## MnBr (manganese(I) bromide) (#11)
r²SCAN+U+rVV10 results
formation energy: -0.65 eV/atom

## MnVO3-I
r²SCAN+U+rVV10 results
volume: 10.5 Å³/atom

## Li7Bi2S2Br9 (I4/mmm)
r²SCAN+D4 results
net magnetic moment: 0.00 μB/atom

## Mn3Si (trimanganese silicide) (#223)
DFT (PBE) results
volume: 11.1 Å³/atom
measured: Mn3Si (Fm-3m): volume = 11.71 Å³/atom (diffraction)

## La2Ti2O7 (lanthanum dititanate) (#139)
r²SCAN+U results
density: 5.32 g/cm³
energy above competing phases: 83 meV/atom
measured: La2Ti2O7 (monoclinic layered perovskite, P21): density = 5.78 g/cm³ (theoretical density from unit cell)

## K4SBr2 (#166)
G0W0 from r²SCAN, before the exciton results
calculated band gap by G0W0, before the exciton: 4.33 eV

## MnAuF6 (I4/mmm)
r2SCAN meta-GGA results
calculated band gap: 0.22 eV

## CeMnO3 (#62)
DFT (PBE) results
volume: 12.2 Å³/atom

## Li2CoS2 (#216)
r2SCAN meta-GGA results
volume: 16.8 Å³/atom

## Li4CoCu7Si4 (#215)
r2SCAN meta-GGA results
largest atomic moment: 1.42 μB
magnetisation: 0.00 T
size of the spin polarisation at Fermi level: 0.0 %
lead of parallel spins over the best other order: -27 meV per magnetic atom

## TiNF (titanium nitride fluoride) (#109)
HSE06 hybrid DFT results
calculated least direct gap: 3.31 eV

## IrGa2 (#63)
DFT (PBE) results
volume: 15.8 Å³/atom
measured: volume = 15.32 Å³/atom (diffraction)

## Cr2CuAu (#123)
DFT (PBE) results
net magnetic moment: 0.00 μB/atom

## CsCl-type CsF (Pm-3m)
r²SCAN0 results
calculated least direct gap: 9.20 eV
density: 5.32 g/cm³
energy above competing phases: 76 meV/atom
measured: CsF (B1, Fm-3m): density = 4.5 g/cm³

## Ba2MnPoO6 (#225)
r²SCAN+U results
density: 7.43 g/cm³
energy above competing phases: 25 meV/atom

## NbI2Br2 (Immm)
r²SCAN+rVV10 results
volume: 32.6 Å³/atom